Simulation summary

1. Bi2TeCl [R-3m], temperature: 300: r2SCAN Seebeck coefficient without doping at 300 K on which both models of scattering agree -64 μV/K
2. cesium dichloroiodide (CsICl2) [R-3m], temperature: 300, bands: hse06, carriers: holes, doping: 19: phonons at Γ and the response to a field (r2SCAN+rVV10) static permittivity, as AMSET was given it 7.0, polar phonon's effective energy 15 meV
3. B2 ScAg [Pm-3m]: PBEsol, fully quasi-harmonic mean linear thermal expansion at 300 K in the full quasi-harmonic approximation by PBEsol 15.0 10⁻⁶/K
4. calcium nickel nitride (CaNiN) [P4/mmm], at: M: r2SCAN, harmonic lowest optical phonon at Γ (negative if imaginary) by r2SCAN 170 cm⁻¹, highest phonon at Γ without the LO shift by r2SCAN 875 cm⁻¹, lowest phonon among the waves that double the cell (negative if imaginary) by r2SCAN 105 cm⁻¹, most imaginary phonon (negative, or 0 if there is none) by r2SCAN 0 cm⁻¹, top of the phonon spectrum by r2SCAN 900 cm⁻¹, mean phonon frequency by r2SCAN 317 cm⁻¹
5. AlBC2 [R-3m]: r2SCAN energy of formation 0.72 eV per atom
6. Ti2Al6SiC [R-3m]: r2SCAN energy of formation -0.20 eV per atom
7. Si2OI2 [C2/m]: r2SCAN+D4 net moment 0.00 μB per atom
8. La2CaSe4 [I-42d]: r2SCAN+rVV10 net moment 0.00 μB per atom
9. Th2GeN2Te2 [R-3m]: HSE06 computed least direct gap 1.80 eV, computed band gap with spin-orbit coupling 1.40 eV
10. B2 AuYb: PBEsol with the coupling to phonons Sommerfeld coefficient γ 5.09 mJ/(mol K²)
11. ZrMgH4 [P4/mmm]: r2SCAN energy of formation -0.41 eV per atom
12. Ni3Mg2P [R-3m]: r2SCAN energy of formation -0.48 eV per atom
13. CoTh [Cmcm]: r2SCAN energy of formation -0.17 eV per atom
14. Rb2SeCl6 [Fm-3m]: time-dependent LDA main peak of electron energy loss by TDDFT 22.8 eV
15. Ti2Ta2Cu3 [P6/mmm]: PBE net moment 0.00 μB per atom
16. SnNaN [P63mc]: r2SCAN+rVV10 volume 17.2 Å³ per atom [experiment: volume 17.44 Å³/atom (220 K, diffraction)]